{"formula": "TiSnS4", "sg": "P2/m", "case": "2D slab, layer number N = 1", "xc": "PBE+D3(BJ)", "cleavage energy [J/m2]": 0.40}
{"formula": "ZrSnO4", "sg": "P2_1/c", "xc": "HSE06@PBE", "theoretical band gap [eV]": 4.63}
{"formula": "Ge2SiCN4O2", "sg": "P1", "xc": "PBE+D3(BJ)", "hole mass (harmonic mean over directions) [m_e]": 1.624, "energy of mixing from GeSiN2O and GeCN2O in the Cc structure [meV/atom]": 20.87}
{"formula": "SrCu2Sb2", "sg": "P4/nmm", "case": "neutral Cu vacancy (4-fold site), 30-atom cell", "xc": "optB88-vdW", "density of states within about 0.4 eV of the Fermi level [states/eV per atom]": 0.315}
{"formula": "MnNiAlSi", "sg": "F-43m", "case": "(110) surface, 6.0 Å film", "xc": "DFT (PBE)", "remark": "doubtful", "surface energy [J/m2]": 1.28}
{"formula": "NbNiSi", "sg": "F-43m", "xc": "DFT (PBEsol)", "density of states within about 0.2 eV of the Fermi level [states/eV per atom]": 0.947, "mean Fermi velocity [10⁵ m/s]": 3.080}
{"formula": "WMoN2", "sg": "P6_3/mmc", "case": "neutral Mo on the W site, supercell size: 32 atoms", "xc": "optB88-vdW", "density of states within about 0.4 eV of the Fermi level [states/eV per atom]": 0.402}
{"formula": "WMoS4", "case": "sheet", "xc": "DFT (PBEsol)", "lattice constant a [Å]": 3.144, "lattice constant b [Å]": 5.445, "height between the outermost atoms [Å]": 3.126}
{"formula": "CuTi2S4", "sg": "I41/amd", "case": "Pt substituting for Ti, 1 in 8", "xc": "MACE-MPA-0 (machine-learned potential)", "substitution energy [eV]": 3.15}
{"formula": "(101) Ni2B surface", "sg": "I4/mcm", "case": "thickness t = 4.8 Å", "xc": "vdW-DF2", "remark": "doubtful: it includes the strain energy of another functional's geometry", "surface energy [J/m2]": 1.65}
{"formula": "GaAlNP", "sg": "Cm", "case": "(010) surface, 7.0 Å film", "xc": "DFT (PBEsol)", "electron affinity [eV]": 3.95}
{"formula": "rosiaite-type SrSb2O6", "measured": "volume = 14.35 Å³/atom (294 K, diffraction)", "xc": "DFT (PBEsol)", "volume [Å³/atom]": 14.5}
{"formula": "TaW2Mo", "sg": "Cmm2", "xc": "PET-OMAD-S (machine-learned potential)", "lowest optical phonon at the zone centre (negative if imaginary) [cm⁻¹]": 88.16}
{"formula": "Y2Zr2O7 pyrochlore", "case": "neutral missing Y atom, supercell size: 44 atoms", "xc": "B3LYP", "theoretical gap between filled and empty levels [eV]": 0.000, "net spin moment of the cell [μB]": 3, "largest spin moment on one atom [μB]": 0.224}
{"formula": "(010) In2AlP2As surface", "sg": "Cm", "case": "thickness t = 8.2 Å", "xc": "PBE+D3", "ionization energy [eV]": 5.19}
{"formula": "Ag3VO4", "sg": "P-1", "xc": "DFT (r2SCAN)", "lattice constant a [Å]": 4.988, "lattice constant b [Å]": 5.624, "lattice constant c [Å]": 9.548}
{"formula": "(100) CuCrF4 surface", "sg": "Cmmm", "case": "thickness t = 10.1 Å", "xc": "DFT (PBEsol)", "density of states within about 0.2 eV of the Fermi level [states/eV per atom]": 0.432, "spin polarisation near the Fermi level [%]": 44.50, "largest spin moment on one atom [μB]": 3.410}
{"formula": "(0001) hexagonal close-packed Ir surface", "case": "thickness t = 20.0 Å", "xc": "vdW-DF-C09", "remark": "doubtful: it includes the strain energy of another functional's geometry", "surface energy [J/m2]": 3.15}
{"formula": "wurtzite InN", "sg": "P63mc", "case": "(10-10) surface, 12.3 Å film", "xc": "HSEsol", "ionization energy [eV]": 5.78}
{"formula": "rock-salt SnS", "sg": "Fm-3m", "case": "Pb substituting for Sn, 1 in 16", "xc": "DFT (PBEsol)", "theoretical gap between filled and empty levels [eV]": 0.000}
{"formula": "(11-20) GeSi3C3Sn surface", "sg": "R3m", "case": "thickness t = 5.0 Å", "xc": "DFT-LDA", "density of states within about 0.2 eV of the Fermi level [states/eV per atom]": 0.289}
{"formula": "GaAlNAs", "sg": "R3m", "case": "substitutional Hg impurity at the Al site, 1 out of 7", "xc": "DFT (r2SCAN)", "density of states within about 0.4 eV of the Fermi level [states/eV per atom]": 0.118}
{"formula": "(100) PtPdSi surface", "sg": "I-4m2", "case": "thickness t = 4.1 Å", "xc": "DFT (PBE)", "remark": "doubtful", "surface energy [J/m2]": 1.28}
{"formula": "(100) Cs2PdI6 surface", "sg": "I4/mmm", "case": "thickness t = 13.3 Å", "xc": "CHGNet 0.3.0+D3(BJ) (machine-learned potential)", "surface energy [J/m2]": 0.19}